[r²SCAN] rock-salt GaN (Fm-3m): E_f = -0.2 eV/atom [experimental value: GaN (P63mc): formation enthalpy = -100 kJ/mol]
[r2SCAN+rVV10] SrGeSe2 (Cc): E_f = -1.3 eV/atom
[r2SCAN+rVV10] In2GeTe4 (I-4): E_f = -0.2 eV/atom
[r²SCAN] KLiTiF6 (Pnma): E_f = -3.5 eV/atom
[r2SCAN+rVV10] B1 LaSb, spin polarisation off: E_f = -1.5 eV/atom [experimental value: LaSb (Fm-3m): formation enthalpy = -261.1 kJ/mol, or -1.353 eV/atom (300 K, direct-reaction isoperibol calorimetry)]
[r2SCAN+rVV10] V2O3(SO4)2 (C2/c): E_f = -1.9 eV/atom
[r²SCAN] BiMg2InO6 (bismuth magnesium indium oxide) (R3): E_f = -2.0 eV/atom
[r2SCAN+D4] Ag3SbTe3 (Pnma): E_f = -0.1 eV/atom
[r²SCAN] Na3PdIn3O8 (sodium palladium indium oxide) (C2/m): E_f = -1.6 eV/atom
[r²SCAN] Hf2MoSi2 (hafnium molybdenum silicide) (P4/mbm): E_f = -0.8 eV/atom
[r²SCAN] Sr-Ir-In compound SrIr2In5 (Immm): E_f = -0.4 eV/atom
[r²SCAN] ordered Ge0.5Si0.5O2 (I-4): E_f = -2.4 eV/atom
[r²SCAN] NaBiTi2O6 (sodium bismuth titanium oxide) (R3): E_f = -2.6 eV/atom
[r2SCAN+U] ZnMoO4 (zinc molybdenum oxide) (P2/c): E_f = -1.9 eV/atom [experimental value: ZnMoO4 (P-1): formation enthalpy = -1139.7 kJ/mol]
[r2SCAN+U] Mn2O(BO3) (P21/c): E_f = -2.3 eV/atom
[r²SCAN] V3GeC (Cmcm): E_f = -0.5 eV/atom
[r2SCANh] alpha-Sn2P2O7: E_f = -2.1 eV/atom
[r2SCAN+U] scheelite-type BaWO4: E_f = -2.8 eV/atom [experimental value: formation enthalpy = -1703 kJ/mol (298 K)]
[r2SCAN+rVV10] LiScSe2 (lithium scandium selenide) (Fd-3m): E_f = -1.8 eV/atom
[rev-vdW-DF2] GeAs4Te7 (P-3m1): E_f = 0.0 eV/atom
[r²SCAN] Y2Ni2Ga7Ge (yttrium nickel gallium germanide) (I4mm): E_f = -0.5 eV/atom
[r²SCAN] Mn6C (manganese carbide) (Cmcm): E_f = 0.0 eV/atom
[r²SCAN] LiAl5S8 (P-42m): E_f = -1.3 eV/atom
[r²SCAN] NdNiC2 (neodymium nickel carbide) (Amm2): E_f = -0.4 eV/atom